First-principles data

Ga2Ge (C2) by r2SCAN -> mean atomic volume 21 Å3/atom
CoPd5Pb4Se4 (P2/m) by r2SCAN -> mean atomic volume 21 Å3/atom
LaIrSi (P213) by r2SCAN -> mean atomic volume 22 Å3/atom; vs experiment: volume 21.47 Å³/atom (diffraction)
Bi2NiS5 (P-1) by r2SCAN+rVV10 -> mean atomic volume 23 Å3/atom
Zr3FeB4 (Pmmm), treated as non-magnetic by r2SCAN -> mean atomic volume 12 Å3/atom
LaAlSiS5 (P21/c) by r2SCAN+rVV10 -> mean atomic volume 23 Å3/atom
marcasite-type NiSe2 by r2SCAN+rVV10 -> mean atomic volume 18 Å3/atom; vs experiment: NiSe2 (Pa-3): volume 17.65 Å³/atom (diffraction)
PtSi2P4 (P-3) by r2SCAN+rVV10 -> mean atomic volume 19 Å3/atom
K3Ni4Ta3O17 (P3m1) by r2SCAN -> mean atomic volume 11 Å3/atom
KCuFeO2F2 (P4/nmm) by r2SCAN+U -> mean atomic volume 13 Å3/atom
ScTiPt2 (Pmmn) by r2SCAN -> mean atomic volume 17 Å3/atom
GaAl2MoTe6 (C2/m) by r2SCAN+rVV10 -> mean atomic volume 31 Å3/atom
CoSbO2(PO4) (P21/c) by r2SCAN+U+rVV10 -> mean atomic volume 11 Å3/atom
FeCoAl4 (P4/mmm), no spin by r2SCAN -> mean atomic volume 12 Å3/atom
Ba2BiCoO5 (P21/c) by r2SCAN+U -> mean atomic volume 17 Å3/atom
CuAlSn2 (C2) by r2SCAN -> mean atomic volume 24 Å3/atom
reidite (ZrSiO4) by r2SCAN -> mean atomic volume 10 Å3/atom; vs experiment: volume 10.09 Å³/atom (diffraction)
BaZn2MoN4 (Pmn21) by r2SCAN -> mean atomic volume 15 Å3/atom
NiPtS2 (P42/m) by r2SCAN+rVV10 -> mean atomic volume 16 Å3/atom
CoPt2Zn (P4/mmm) by r2SCAN -> mean atomic volume 14 Å3/atom
Co13Ir4B2 (Cmmm) by r2SCAN -> mean atomic volume 11 Å3/atom
TiRuO4 (P2/c) by r2SCAN -> mean atomic volume 10 Å3/atom
NiAuB (Pmmm) by r2SCAN -> mean atomic volume 11 Å3/atom
SrTiC (Cmme) by r2SCAN -> mean atomic volume 26 Å3/atom
Be3Bi2P4 (P2) by r2SCAN+rVV10 -> mean atomic volume 20 Å3/atom
CuCoO2 (P42/mmc) by r2SCAN+U -> mean atomic volume 11 Å3/atom; vs experiment: CuCoO2 (R-3m): volume 10.05 Å³/atom (diffraction)
YNiHfN3 (C2/m), no spin by r2SCAN -> mean atomic volume 11 Å3/atom
CrTa2S2 (I4/mmm) by r2SCAN -> mean atomic volume 17 Å3/atom
HgBeO2 (P42/mmc) by r2SCAN+rVV10 -> mean atomic volume 12 Å3/atom
LiLuHf3Si4O16 (P1) by PBE0 -> mean atomic volume 11 Å3/atom
Hf6Ge (I4/mcm) by r2SCAN -> mean atomic volume 21 Å3/atom
LaY2Bi2SeF (P63/mmc) by r2SCAN -> mean atomic volume 27 Å3/atom